Calculations on a (10-10) surface slab of CoAuSn4 intermetallic (approx. thickness: 8 Å, orientation: {211} (parent cubic basis), substitution: In for outermost Sn) with HSE12s yield a computed band gap of 0.00 eV. With HSE06, we obtain for the (001) face of sodium rhenium fluoride (NaReF6) (space group Fm-3m, #225) (8.4 Å slab) (remark: doubtful) a computed band gap of 1.90 eV. With HSE12s, we obtain for a two-dimensional crystal of SbSe2 (space group C2/m, #12) (4-layer stack) a computed band gap of 1.30 eV. With HSE06, we obtain for the (110) face of tin germanide (SnGe2) (space group Imma, #74) (6.0 Å film with H-terminated surfaces) a computed band gap of 2.62 eV. Calculations on scandium telluride (Sc2Te) (space group I4/mmm, #139) with HSE06 yield a computed band gap of 0.00 eV. With HSEsol, we obtain for the (001) surface of Pd5AuIn6 (space group P2/m) (7.0 Å film) a computed band gap of 0.00 eV. Calculations on a (001) film of Zr3As2 (about 10 Å thick, with Ti for the outermost Zr) with HSE06 yield a computed band gap of 0.00 eV. Calculations on the (110) face of Ru2ZnAl3 intermetallic (space group P4/mmm, #123) (8.8 Å slab) with PBEsol yield a computed band gap of 0.00 eV. With DD-PBE0, we obtain for WTeO6 (space group R-3, #148) a computed band gap of 3.44 eV. Calculations on the (110) face of Mg2NiCu intermetallic (space group Fm-3m, #225) (4.3 Å slab) with r2SCAN+rVV10 yield a computed band gap of 0.00 eV. With r2SCAN+rVV10, we obtain for a sheet of HfTi2Se6 (space group P-31m) (2 layers) (remark: doubtful: the gap is so narrow that the bands may be crossed or inverted) a computed band gap of 0.04 eV. With HISS, we obtain for HfZr2TiN4 (space group P-6m2) a computed band gap of 0.00 eV. With HSE06, we obtain for the (110) face of IrRh2Pt intermetallic (space group P4/mmm, #123) (7.6 Å slab) a computed band gap of 0.00 eV. Calculations on calcium scandium indium oxide (Ca2ScIn3O8) (space group Cm, #8) with evGW@r2SCAN yield a computed band gap of 4.62 eV. Calculations on the (10-10) surface of Pt7Au2 (space group P-31m) (8.4 Å film) with r2SCAN yield a computed band gap of 0.00 eV. With HSE06, we obtain for the (10-10) face of calcium lead telluride (CaPb2Te3) (space group P-3m1, #164) (11.8 Å slab) a computed band gap of 1.42 eV. With AM05, we obtain for the (100) face of lanthanum zirconium silicide (LaZrSi) (space group P4/nmm, #129) (4.3 Å slab) a computed band gap of 0.00 eV. Calculations on the (001) face of Ta2PtPd4 intermetallic (space group C2/m, #12) (12.6 Å slab) with HSEsol+SOC yield a computed band gap of 0.00 eV. Calculations on Ag3TeS3F (space group R3m, #160) with HSE06 yield a computed band gap of 2.38 eV. Calculations on the (001) surface of ZnWO4 (space group P21/c) (7.7 Å film) with HISS yield a computed band gap of 4.24 eV. Calculations on a two-dimensional crystal of ordered W0.5Mo0.5S2 (space group Cmm2, #35) (2-layer stack) with HSEsol yield a computed band gap of 1.78 eV. In the lab, W0.5Mo0.5S2 (alloy, P63/mmc) shows a band gap of 2.2 eV (1 layer, 300 K, scanning tunnelling spectroscopy). With HSE06, we obtain for Zn2Ge2AsSb3 (space group C2, #5) a computed band gap of 0.53 eV. Calculations on the (110) face of Ta3WMo2 intermetallic (space group P4/mmm, #123) (9.0 Å slab) with HSE06 yield a computed band gap of 0.00 eV. With HSE06, we obtain for the (010) face of palladium silver sulfide (PdAgS4) (space group P2/c, #13) (7.7 Å slab) a computed band gap of 0.00 eV.